Crystal & Space group & Case & Functional & Remark & Result & measured \\
\hline
AlGa3P4 & P-43m & +1.2% biaxial strain in the (001) plane & GW (G0W0 from PBEsol) & - & calculated band-gap energy 1.85 eV & - \\
Mn$_2$CoNi & Pmmm, No. 47 & (001)-plane biaxial strain: -1.5%, cell clamped out of plane & MEAM (force field) & - & E$_{strain}$ 6.556 meV/atom; mean in-plane normal stress in the tension-positive convention -6.290 GPa & - \\
TiAg3 & Pm-3m & - & MACE-MPA-0 (machine-learned potential) & - & enthalpy of formation 0.21 eV per atom & - \\
Ga$_3$B$_2$P$_3$Sb$_2$ & R3m, No. 160 & under 4 GPa & revPBE & - & mean density of states in a window of roughly ±0.2 eV centred on E$_F$ 0.107 states/eV per atom & - \\
YLuAl6O12 & No. 1 & - & SevenNet-l3i5 (machine-learned potential) & - & volume 11.2 Å3/atom & - \\
IrCo2NiPt4 & P4/mmm & - & PBEsol & - & volume 13.5 Å3/atom & - \\
Ti$_4$Ta$_3$VC$_8$ & C2/m, No. 12 & uniaxial [001] strain of +2.4%, laterally clamped & PBE & - & E$_{strain}$ 9.047 meV/atom; σ (uniaxial, tension positive) 12.07 GPa & - \\
Sn2SSe & R-3m & - & rev-vdW-DF2 & - & enthalpy of formation -0.52 eV per atom & - \\
Ti$_3$VC$_4$ & Pm$\bar{3}$m, No. 221 & - & PBEsol & - & volume 9.6 Å3/atom & - \\
Ta$_2$SiS$_2$ & R$\bar{3}$m, No. 166 & - & r²SCAN+rVV10 & - & mean density of states in a window of roughly ±0.2 eV centred on E$_F$ 0.314 states/eV per atom & - \\
TiW$_3$ & P2/m, No. 10 & -1.5% strain applied along the [001] axis & LDA & - & volume 15.1 Å3/atom & - \\
WMo$_2$S$_4$TeSe & - & 2D sheet, +3% in-plane biaxial strain & PET-OMAD-S (machine-learned potential) & - & E$_{strain}$ 23.48 meV/atom; average in-plane stress (tensile positive) 3.975 N/m & - \\
VSeTe & - & 2D sheet, uniaxial strain ε$_{yy}$ = +1.5%, y in-plane and ⊥ shortest lattice vector & PBEsol & - & mean density of states in a window of roughly ±0.2 eV centred on E$_F$ 0.401 states/eV per atom; near-E$_F$ spin polarization -15.23 %; maximum local spin moment 0.785 μ_B; E$_{strain}$ 1.550 meV/atom; uniaxial stress as force per unit width (positive for tension) 1.027 N/m & - \\
Rb$_2$PbCuBr$_6$ & Fm$\bar{3}$m, No. 225 & - & PET-OMat-S (machine-learned potential) & - & lowest optical-branch frequency at the BZ center (negative for an imaginary mode) -25.58 1/cm & - \\
YScSi$_2$O$_7$ & C2/c, No. 15 & C2 site ordering, fraction of unlike pairs = 33% & PBE & - & electron effective mass 2.70 mₑ & - \\
Sr$_2$RhO$_4$ & I4/mmm, No. 139 & - & r2SCAN & - & mean density of states in a window of roughly ±0.2 eV centred on E$_F$ 0.323 states/eV per atom; near-E$_F$ spin polarization -87.19 %; maximum local spin moment 0.739 μ_B & - \\
antiperovskite Co$_3$InN & - & ISPIN = 1 & PBEsol & - & unit cell dimension a 3.777 Å; ρ 9.416 g/cc; mean nearest-neighbor separation 2.045 Å & Co3InN (Pm-3m): a = 3.854 Å (powder diffraction) \\
Fe2CoNi & R-3m & - & PET-OMat-S (machine-learned potential) & without LO-TO splitting & highest-frequency Γ mode without LO–TO splitting 289 1/cm & - \\
Cu$_2$H$_2$OS & Pm, No. 6 & -2.4% strain applied along the [010] axis & HSE06 & - & calculated band-gap energy 1.40 eV & - \\
NiRu & P4/mmm, No. 123 & same cell size and shape as NiFe & MACE-MPA-0 (machine-learned potential) & - & G$_{VRH}$ 175.9 GPa; VRH-averaged elastic modulus E 471.9 GPa; elastic stiffness constant C$_{11}$ 717.0 GPa; elastic stiffness constant C$_{12}$ 403.4 GPa; elastic stiffness constant C$_{13}$ 391.8 GPa; elastic stiffness constant C$_{33}$ 652.8 GPa & - \\
W$_2$CrS$_6$O$_3$ & Cmmm, No. 65 & - & PET-OMat-S (machine-learned potential) & doubtful: it relaxed to a cell whose proportions differ from the given one's by over 8% & lowest optical-branch frequency at the BZ center (negative for an imaginary mode) -52.08 1/cm & - \\
MgCo$_6$Ga$_6$ & P6/mmm, No. 191 & - & r2SCAN & doubtful & volume 13.4 Å3/atom & - \\
ScBi$_2$InO$_6$ & R$\bar{3}$, No. 148 & - & MACE-MPA-0 (machine-learned potential) & - & enthalpy of formation -2.00 eV per atom & - \\
SrHfTa2O8 & Cm & - & HSE06@PBE & - & calculated E$_g$^dir 5.372 eV & - \\